Simulation summary

| crystal | space group | system | theory | remark | result | experimental value |
|---|---|---|---|---|---|---|
| Sn₂Mo₂S₇Te | Cm, no. 8 | N incorporated on the S sublattice (N_S) (site 4 of 5), 1 out of 28 | optB88-vdW | - | DOS near E_F (about ±0.4 eV) 0.412 states/eV per atom | - |
| TaNbVWTe₈ | Cm, no. 8 | - | DFT (r2SCAN) | - | DOS near E_F (about ±0.4 eV) 0.395 states/eV per atom; spin polarisation in the vicinity of the Fermi level -6.05 %; largest on-site spin moment 1.612 μB | - |
| HfZrNb₂Sn₂ | Fmm2, no. 42 | - | hybrid DFT (HSE06) | - | average volume per atom 21 A^3/atom | - |
| Rb₂AgRhCl₆ | - | (10-10) slab, ~12 Å thick, indexed on the ordered crystal's axes, outermost Rb replaced by K | HISS | - | theoretical band gap 3.7 eV | - |
| TlBi₂Cl₇ | P-1, no. 2 | - | DD-r2SCANH | - | theoretical maximum bandgap in the neighbourhood of the Fermi energy 4.799 eV; theoretical HOMO-LUMO energy gap ΔE_HL 4.799 eV | - |
| Sn2S3Se | - | Sb substituting for Se in a sheet, 1 in 6 | DFT (PBEsol) | doubtful | theoretical maximum bandgap in the neighbourhood of the Fermi energy 0.445 eV | - |
| TiIrAu | C2/m, no. 12 | - | DFT (PBEsol) | - | elastic-constant Debye temperature T_D 281.1 K | - |
| NaGeSb(10-10) surface | P6₃mc, no. 186 | film thickness 7.0 Å | DFT-LDA | - | EA 3.4 eV | - |
| Ti₃Ag | P4/nmm, no. 129 | - | DFT (PBEsol) | - | average volume per atom 17 A^3/atom | Ti3Ag (P4/mmm): volume 17.31 Å³/atom (diffraction) |
| Y₂TaNbO₈ | C2, no. 5 | - | DFT (r2SCAN) | - | E_form -3.6 eV/atom | - |
| Sn₂Si₅ | P1, no. 1 | Ge incorporated on the Si sublattice (Ge_Si) (site 7 of 10), 1 out of 20 | HSEsol+SOC | - | DOS near E_F (about ±0.4 eV) 0.050 states/eV per atom | - |
| TiTa2Nb2 | C2/m | (110) surface, 4.3 Å film | r2SCAN+SOC | - | DOS near E_F (about ±0.2 eV) 1.340 states/eV per atom | - |
| chalcopyrite ZnSiP₂ | - | Sc incorporated on the Zn sublattice (Sc_Zn), 1 out of 8 | hybrid DFT (HSE06) | doubtful: the moment doesn't fit the electron count, so bands are partly filled on this k-mesh | theoretical maximum bandgap in the neighbourhood of the Fermi energy 1.588 eV; theoretical HOMO-LUMO energy gap ΔE_HL 0.000 eV; total spin magnetic moment of the cell 0.747 μB; largest on-site spin moment 0.294 μB | ZnSiP2 (chalcopyrite, I-42d): band gap 2.1 eV (earlier experiments on single crystals) |
| GaAl₂N₂P | P3m1, no. 156 | - | DFT (PBEsol) | - | bulk modulus 135 GPa | - |
| A15 Mo3Pt | Pm-3n | - | rev-vdW-DF2 | - | DOS near E_F (about ±0.4 eV) 0.978 states/eV per atom | - |
| HfZrS₂Se₂ | Pm, no. 6 | 2D sheet, thickness 1 layer | rVV10 | - | energy of cleavage 0.4 J m-2 | - |
| Ca₂ZnNAs(100) surface | P2₁/m, no. 11 | film thickness 19.0 Å | hybrid DFT (HSE06) | - | ionization potential 2.7 eV | - |
| Fe₃CoSi₄ | R3, no. 146 | neutral Si-on-Co antisite (Si_Co), 32-atom cell, μ_i = μ_i(pure element) | SevenNet-l3i5 (machine-learned potential) | - | ΔE_f 1.7 eV | - |
| ScInAlN3 | C2/c | (010) surface, 9.3 Å film | hybrid DFT (HSE06) | doubtful: it includes the strain energy of another functional's geometry | specific surface energy 2.3 J m-2 | - |
| AgIn₁₂Bi₆ | R-3, no. 148 | - | BEEF-vdW | doubtful: it includes the strain energy of another functional's geometry | E_form 0.1 eV/atom | - |
| Ba₂Ag₂SeTeF₂ | P4mm, no. 99 | Bi incorporated on the Se sublattice (Bi_Se), 1 out of 4 | r2SCAN0 | doubtful | total spin magnetic moment of the cell 1 μB | - |
| ordered Zr₀.₅Ti₀.₅N(001) surface | I4₁/amd, no. 141 | film thickness 8.8 Å | PET-OMAD-S (machine-learned potential) | - | specific surface energy 1.4 J m-2 | - |
| V₂MoCr | P4/mmm, no. 123 | neutral Cr vacancy defect (Va_Cr), 32-atom cell, μ_i = μ_i(pure element) | PET-OMat-S (machine-learned potential) | - | ΔE_f 3.0 eV | - |
| ordered MgSe₀.₇₅S₀.₂₅ | R3m, no. 160 | - | HSEsol | - | average volume per atom 31 A^3/atom | - |
| Li2YLuF8 | I-4 | - | DFT (PBEsol) | - | average volume per atom 12 A^3/atom | - |
| RhPt₂Bi₄ | - | (001) slab, thickness: approx. 12 Å, indexing: ordered cell | DFT-LDA | - | E_vac − E_F 4.5 eV | - |
| BaCaZn(101) surface | P4/nmm, no. 129 | film thickness 11.1 Å | HSEsol | doubtful | DOS near E_F (about ±0.2 eV) 0.966 states/eV per atom | - |
| HfZrNb₂N₄ | P-6m2, no. 187 | neutral Hf vacancy defect (v_Hf), 32-atom cell, μ_i = μ_i(pure element) | SevenNet-0 (machine-learned potential) | - | ΔE_f 2.7 eV | - |
| Sr₂SnI₆ | R-3m, no. 166 | In incorporated on the Sn sublattice (In_Sn), 1 out of 4 | HSE06+D3(BJ) | - | substitution energy E_sub 0.4 eV | - |
| SnZnSeTe | P63mc | sheet, 1 layer | r2SCAN+rVV10 | - | energy of cleavage 0.3 J m-2 | - |
| Cs4Li4Se3S | Cm | - | DFT (r2SCAN) | - | harmonic average of the effective mass of holes over crystal directions 1.400 m_e | - |
| Mg₂CdHgSeTe₃ | Pm, no. 6 | - | vdW-DF3-opt2 | - | E_form -0.6 eV/atom | - |